Calculated properties

| Formula | Symmetry | System | Theory | Calculated band gap [eV] | observed |
|---|---|---|---|---|---|
| Pb5SO8 | P21/c | +2% (001) biaxial strain, out-of-plane dimension fixed | GW (G0W0@PBE) | 3.2 | - |
| BaSr2MgSb2O | I4mm | - | SCAN0 | 2.2 | - |
| InGa3Al2N6 | C222 | (001) biaxial strain, ε = -1% | HSE06 hybrid DFT | 3.1 | - |
| ordered CdTe0.75S0.25 | Pm-3m | - | optB88-vdW | 0.0 | - |
| β-PbO2 | P42/mnm | - | r2SCAN+D3(BJ) | 0.0 | optical gap = 1.7 eV (β) |
| FeRuGa | Amm2 | - | HSE06 hybrid DFT | 0.0 | - |
| C20H19NO4 | P-1 | (010) biaxial strain, ε = -1.2% | HSE06+D3(BJ) | 2.7 | - |
| nitrogen (N) | R-3c | - | evGW@r2SCAN | 15.1 | N2 (Pa-3): optical gap = 8.5 eV (film, 6 K, VUV absorption) |
| In2Se5 | Cc | -2% [100] uniaxial strain | rev-vdW-DF2 | 0.9 | - |
| La2Rh4FeSb3 | P-4m2 | on the lattice of La2Rh4FeAs3 | HSE06 hybrid DFT | 0.0 | - |
| X2-Sc2SiO5 | C2/c | - | DD-r2SCANH | 7.6 | - |
| fcc Fe | Fm-3m | - | MS2 | 0.0 | band gap = 0 eV (gamma, metallic, no gap) |
| Ba3CaHf2Se8 | P-3m1 | - | HSE06 hybrid DFT | 2.6 | - |
| hexagonal close-packed aluminum | - | - | DFT (PBEsol) | 0.0 | Al (Fm-3m): band gap = 0 eV (a metal, no gap) |
| Ga2TaSbO8 | Cmmm | under 9 GPa pressure | r2SCAN0 | 4.8 | - |
| Cs2Ca2H2Cl3F | C2/m | - | HSE06 hybrid DFT | 4.8 | - |